Ba3GaSe4Cl (Pnma): calculated and measured properties

Volume
- calculated, r2SCAN+rVV10: 30.38 Å³/atom
- measured: 30.33 Å³/atom (153 K, diffraction)